Calculated properties

At the r2SCAN level, Y$_4$RuCu$_3$ [P4/mmm] shows a mean atomic volume of 20 Å^3/atom.
According to r2SCAN+U, the random-alloy phase of GdV$_{0.5}$Fe$_{0.5}$O$_3$ [Pnma] has a mean atomic volume of 12 Å^3/atom.
According to r2SCAN+rVV10, the random-alloy phase of CdGeAsP [I-42d] has a mean atomic volume of 24 Å^3/atom.
According to r2SCAN, CaIn$_5$O$_8$ [F-43m] has a mean atomic volume of 14 Å^3/atom.
At the r2SCAN level, the random-alloy phase of BaSrSiO$_4$ [Pnma] (remark: The cell didn't keep the structure that is given, since the atoms of one kind of site moved 0.28 Å together, so its values are those of a distorted form) shows a mean atomic volume of 15 Å^3/atom.
According to r2SCAN, CuCdGaS$_3$ [Cm] has a mean atomic volume of 21 Å^3/atom.
According to r2SCAN, petedunnite (CaZnSi$_2$O$_6$) has a mean atomic volume of 11 Å^3/atom. Measurements on it find a volume of 11.18 Å³/atom (diffraction).
According to r2SCAN, Sr$_2$MnNbO$_6$ [I4/m] has a mean atomic volume of 12 Å^3/atom.